DFT results

Y4Be4(BO4)[B3O8(OH)2](OH)6 [P1]; HSE06; theoretical band gap: 6.28 eV
KP (potassium monophosphide) [P2₁2₁2₁]; r²SCAN+rVV10; theoretical band gap: 1.37 eV
Ca₂La₂O₅ [C2/m]; r²SCAN; theoretical band gap: 3.80 eV
LaB₃O₆ (lanthanum metaborate) [C2/c]; HSE06; theoretical band gap: 7.41 eV
CaAlC₂ [P3̄1m]; r²SCAN+rVV10; theoretical band gap: 0.00 eV
Cs₂TiS₃ [Cmcm]; HSE06; theoretical band gap: 2.19 eV
RbCuCoF6 [P1]; r²SCAN+U; theoretical band gap: 0.68 eV
ScZnIn [F4̄3m]; HSE06; theoretical band gap: 0.00 eV
LiMn₂Pd₃ [Pmma]; r²SCAN; theoretical band gap: 0.00 eV
FeScSb₂O₆ [Pc]; r²SCAN+U+rVV10; theoretical band gap: 2.32 eV
Ga3WN5 [Pc]; r²SCAN; theoretical band gap: 1.80 eV
Rb₂PbSn [C2/c]; DD-r²SCANH with spin-orbit coupling; theoretical band gap: 1.42 eV
Li₃AlF₆ (lithium hexafluoroaluminate) [Pna2₁]; GW (G0W0 from r²SCAN); theoretical band gap: 14.06 eV
Cs8In6Si7O26 [Cm]; r²SCANh; theoretical band gap: 2.73 eV
LiCrS₂ [P6₃mc]; r²SCAN; theoretical band gap: 1.81 eV
(NO₂)₂Zr₄(NO₃)(PO₄)₂(OH)F₁₀ [P1]; GW (G0W0 from HSE06); theoretical band gap: 7.73 eV
La₂Mn₃Pd₉P₄Te₃ [P6̄]; PBEsol; theoretical band gap: 0.00 eV
In₂MoO₆ [P4₁]; r²SCAN; theoretical band gap: 2.46 eV
Sc₂GeSe₅ [P1]; r²SCAN+rVV10; theoretical band gap: 0.85 eV
RhVS₄ [P4₁]; HSE06+D3; theoretical band gap: 1.42 eV
güggenite (Cu₂MgO₃); r²SCAN; theoretical band gap: 1.33 eV; vs measured: band gap 1.0 eV
Ni₂SnRuO₆ [R3]; r²SCAN+U+rVV10; theoretical band gap: 0.29 eV
Mg2SiO4 [P-3m1]; an optimally tuned hybrid; theoretical band gap: 8.61 eV; vs measured: Mg2SiO4 (forsterite, Pnma): band gap 8.7 eV (300 K, normal-incidence specular reflectance)
FePtInO5 [Cm]; r²SCAN+U; theoretical band gap: 1.80 eV